cubic O3 Pb1 Sb1 (Pm-3m)
functional: PBE
unit-cell parameter a: 4.224 angstrom
density: 8.305 g/cc
mean NN distance: 2.287 angstrom

hexagonal La1 O3 Sc1 (P6₃/mmc), +3% uniaxial strain along [0001]
functional: PBEsol
unit-cell parameter a: 3.702 angstrom
unit-cell edge length c: 12.59 angstrom
density: 5.152 g/cc
mean NN distance: 2.140 angstrom
distance from scandium to the closest atom in its first coordination shell: 2.053 angstrom
d_max from Sc to its first coordination shell: 2.138 angstrom
lab value: unstrained La1 O3 Sc1 (perovskite, Pnma): density = 5.786 g/cm³ (from unit-cell volume)

rutile-type CaBr2 (P42/mnm)
functional: r2SCAN
density: 3.274 g/cc
mean NN distance: 2.900 angstrom
unit-cell parameter a: 6.814 angstrom
unit-cell edge length c: 4.367 angstrom
⟨d⟩ from the Br site to its 3 NNs: 2.903 angstrom
lab value: CaBr2 (Pnnm): density = 3.353 g/cm³ (given as specific gravity)

monoclinic Pt1 Sn1 Te4 (P2/m), +2.4% uniaxial strain along [010], other dimensions held
functional: PBEsol
mean density of states in a window of roughly ±0.2 eV centred on E_F: 0.385 states/eV per atom
strain energy per atom: 5.503 meV per atom
longitudinal stress in uniaxial tension (+) or compression (−): 2.715 GPa

orthorhombic Nb1 Sc1 Si2 (Pmn2₁), +1.2% biaxial strain in the (010) plane
functional: PBEsol
V/N: 16 Å3/atom

tetragonal O6 Re1 W1 (P4/mmm), at 7.5 GPa
functional: PET-MAD-S 1.6 (machine-learned potential)
V/N: 13 Å3/atom

monoclinic O4 Sc1 Ta1 (P2/c), on the lattice of InTaO4
functional: PBE
remark: doubtful
electron effective mass m*: 2.03 m_e

tetragonal N2 Nb1 Ti1 (P4/mmm), +2.4% biaxial strain in the (110) plane, other dimensions held
functional: rSCAN
remark: doubtful
average v_F: 7.090 10⁵ m/s

Mn3Co3Al2 (P-4m2)
functional: PBEsol
theoretical band-gap energy: 0.0 eV

tetragonal Co1 O3 Sb1 (P4mm), +1.6% biaxial strain in the (001) plane
functional: LDA
magnetic moment: 0.0 μ_B/atom

tetragonal Hf1 O6 Sr2 Zr1 (I4/m), +1.6% biaxial strain in the (001) plane, other dimensions held
functional: r2SCAN
remark: doubtful
harmonic mean of the directional hole effective masses: 2.151 m_e

Hf2Nb2CrN5 (I4/mmm), -2.4% biaxial strain in the (001) plane
functional: PBEsol
V/N: 10 Å3/atom

monoclinic S7 Se1 W4 (Cm)
functional: PET-OMat-S+D3(BJ) (machine-learned potential)
V/N: 18 Å3/atom

AgLaNCl (R3m)
functional: r2SCAN
electron effective mass m*: 0.38 m_e

rhombohedral Al1 Ga4 P5 (R3m)
functional: PBE
enthalpy of formation: -0.5 eV atom⁻¹

cubic La1 Ni2 S6 Sr1 (Fm-3m)
functional: PET-OMat-S (machine-learned potential)
bulk modulus B: 84 GPa

trigonal Al1 C1 Ta1 Ti1 (P-3m1)
functional: r2SCAN
V/N: 14 Å3/atom

orthorhombic Cu3 Mg2 O5 (Imm2)
functional: TPSS
remark: doubtful: it includes the strain energy of another functional's geometry
enthalpy of formation: -1.3 eV atom⁻¹

Ni3Fe (Pmmn), +3% biaxial strain in the (001) plane, other dimensions held
functional: PBE
mean NN distance: 2.523 angstrom
distance from nickel to the closest atom in its first coordination shell: 2.522 angstrom
d_max from Ni to its first coordination shell: 2.612 angstrom

A7 Sb
functional: PBEsol+D3(BJ)
V/N: 28 Å3/atom
lab value: volume = 30.21 Å³/atom (299 K, diffraction)

tetragonal BaTiO₃ (P4mm)
functional: TPSS
V/N: 13 Å3/atom
lab value: volume = 12.86 Å³/atom (diffraction)

S5 Se1 Sn3, two-dimensional structure
functional: PET-OMAD-S (machine-learned potential)
average in-plane Young's modulus of the sheet: 62.30 N/m

Hg4MgSeTe4 (I-4)
functional: PBE
enthalpy of formation: -0.3 eV atom⁻¹

tetragonal Al4 As1 P3 (P-4m2), +2.25% biaxial strain in the (001) plane, other dimensions held
functional: GW (G0W0@PBEsol)
theoretical smallest direct gap: 2.091 eV